Computed values

orthorhombic Cs2HgTe2 (cesium mercury telluride) (Pbam, #55) by DFT-r2SCAN -> electron effective mass 0.43 m₀
SnSSe, 2D form, +6% in-plane biaxial strain by DFT-PBE -> electron effective mass 0.42 m₀
BPO4 (P1), -2% biaxial strain in the (001) plane by DFT-PBEsol -> electron effective mass 0.84 m₀
trigonal Ga8Te2Se5S (P3m1, #156), under uniaxial strain of -0.5% in the [11-20] direction by PBE+D3(BJ) -> electron effective mass 0.12 m₀
Pb2ZrSnO6 (Pmm2), +2.4% biaxial strain in the (010) plane by DFT-PBEsol -> electron effective mass 0.51 m₀
tetragonal B2S2Te (I4_1md, #109) by DFT-PBE -> electron effective mass 0.95 m₀
rhombohedral YAlN2 (yttrium aluminum nitride) (R-3m, #166) by DFT-r2SCAN -> electron effective mass 0.34 m₀
NbOBrI, 2D form, +1.5% in-plane biaxial strain by DFT-PBE -> electron effective mass 0.73 m₀
cinnabar (HgS) (P3221) by r²SCAN+D3(BJ) -> electron effective mass 0.55 m₀; vs experimental value: HgS (sphalerite, F-43m): electron mass = 0.045 m_e
Cs2RbBiF6 (Fm-3m) by DFT-PBE -> electron effective mass 0.96 m₀
tetragonal WTeO6 (P4/mmm, #123) by DFT-PBEsol -> electron effective mass 0.25 m₀
monoclinic Be3Zn3S4Se2 (Cm, #8), under uniaxial strain of -0.5% in the [001] direction by DFT-PBEsol -> electron effective mass 0.21 m₀
rhombohedral Tl6TeO6 (R-3, #148) by DFT-PBE -> electron effective mass 0.46 m₀
zinc-blende CuCl (F-43m) by DFT-r2SCAN -> electron effective mass 0.27 m₀; vs experimental value: electron mass = 0.5 m_e (quoted handbook value)
monoclinic ScSbSeTe2 (Cm, #8) by PBE+D3(BJ) -> electron effective mass 0.53 m₀
monoclinic HfZrO4 (hafnium zirconium oxide) (P2_1/m, #11) by DFT-PBE -> electron effective mass 0.90 m₀